Computed values

At the hybrid DFT (HSE06) level, Hf<sub>2</sub>ZrTiO<sub>8</sub> (hafnium zirconium titanium oxide) (No. 35) (-1% uniaxial strain along [100]) shows a calculated E<sub>g</sub>^dir of 4.163 eV. According to PBE0@PBE, CsCdF2I (Pmmm) (-1% biaxial strain in the (001) plane) has a calculated E<sub>g</sub>^dir of 4.016 eV. According to hybrid DFT (HSE06), defect chalcopyrite cadmium gallium telluride (+3.6% biaxial strain in the (001) plane) has a calculated E<sub>g</sub>^dir of 1.920 eV. At the DFT-PBE level, O<sub>5</sub>SbTa (No. 6) (-1.6% biaxial strain in the (100) plane) shows a calculated E<sub>g</sub>^dir of 2.512 eV. At the DFT (LDA) level, Pb<sub>2</sub>InTaO<sub>6</sub> (lead indium tantalate) (No. 123) shows a calculated E<sub>g</sub>^dir of 2.184 eV. At the GW (G0W0 from PBE) level, rock-salt lithium bromide (No. 225) shows a calculated E<sub>g</sub>^dir of 7.442 eV. Experimentally, LiBr (Fm-3m) has a band gap of 7.6 eV. At the LDA+U level, CuSbS2O8 (Pm) shows a calculated E<sub>g</sub>^dir of 1.164 eV. At the DFT-PBEsol level, CdP<sub>2</sub> (cadmium diphosphide) (No. 98) shows a calculated E<sub>g</sub>^dir of 1.513 eV. Experimentally, CdP2 (P43212) has a band gap of 2.02 eV (single crystal, 293 K).